First-principles data

DFT-HSE06 run on BaCaOSe in P63mc (remark: without LO-TO splitting) finished: highest Γ-point phonon frequency = 549 1/cm
PET-OMat-S (machine-learned potential) run on ScInAlN3 in P3m1, -1% biaxial strain in the (0001) plane finished: mean atomic volume = 11 Å^3/atom
GAM run on tetragonal trilithium arsenate in I4̄2m, No. 121 finished: modulus of rigidity (Hill average) = 37.62 GPa, E_VRH = 94.02 GPa, C11 = 94.97 GPa, C12 = 41.83 GPa, C13 = 50.22 GPa
MEAM (force field) run on cubic NiCo in Pm3̄m, No. 221 finished: mean atomic volume = 11 Å^3/atom
DFT-HSE06 run on tetragonal TiNbO₄ in I4̄m2, No. 119 finished: magnetization M = 0.1 μB/atom
rSCAN run on ThCr2Si2-type BaRh₂As₂ in I4/mmm, No. 139 finished: mean atomic volume = 21 Å^3/atom
DFT-PBEsol run on tetragonal CsMg₄P₂As in P4/mmm, No. 123 finished: C13 = 10.96 GPa, C33 = 42.38 GPa, C44 = 9.89 GPa, VRH Poisson's ratio = 0.235, longitudinal wave velocity of the polycrystalline aggregate = 4.295 km s⁻¹, transverse elastic wave velocity in the polycrystal = 2.528 km s⁻¹
DFT-HSE06 run on rhombohedral BaCa₂SeO₆ in R3̄, No. 148, (0001)-plane biaxial strain: +2% finished: calculated energy gap = 4.4 eV
DFT-PBEsol run on ilmenite-type NaNbO3 in R-3, -1% biaxial strain in the (0001) plane finished: calculated energy gap = 4.2 eV; vs experiment: unstrained NaNbO3 (Pbcm): band gap 3.78 eV (295 K, spectroscopic ellipsometry)
SevenNet-l3i5 (machine-learned potential) run on orthorhombic HfNb₂Ni₆Ga₃ in Immm, No. 71 (remark: doubtful: the cell and its end members may not have kept one structure) finished: energy relative to the composition-weighted average of NbNi₂Ga and HfNi₂Ga in their Fm3̄m forms = -5.685 meV atom⁻¹
HISS+SOC run on cubic Ba₂LuPO₆ in Fm3̄m, No. 225, (001)-plane biaxial strain: +0.8% (remark: without LO-TO splitting) finished: highest Γ-point phonon frequency = 803 1/cm
r2SCAN+D3(BJ) run on CuAu-ordered copper aluminium diselenide in P4̄m2, No. 115, +1.6% [110] uniaxial strain finished: lowest ω_opt(Γ) (< 0 if imaginary) = 49.79 1/cm